When rutile GeO2 (ε_biax = +2.4% in the (001) plane, all other strains zero) is calculated with PBEsol (remark: doubtful), the total (electronic + ionic) dielectric constant is 17. As measured, unstrained GeO2 (P42/mnm) has a static permittivity of 14.5 (single crystal, in the basal plane, infrared reflectance). When tetragonal perovskite PbTiO3 (+2.4% axial strain in the [100] direction) is calculated with PBE, the total (electronic + ionic) dielectric constant is 38. Experiment gives unstrained PbTiO3 (perovskite, P4mm) a static permittivity of 200 (approximate value). We ran PBEsol on ZrSi2C3 (space group No. 186) (remark: doubtful) and found that its total (electronic + ionic) dielectric constant is 19. When chalcopyrite ZnSiP2 (space group I-42d) is calculated with PBEsol (remark: doubtful), the total (electronic + ionic) dielectric constant is 12. In the lab, it shows a static permittivity of 11.52 (average over crystal directions).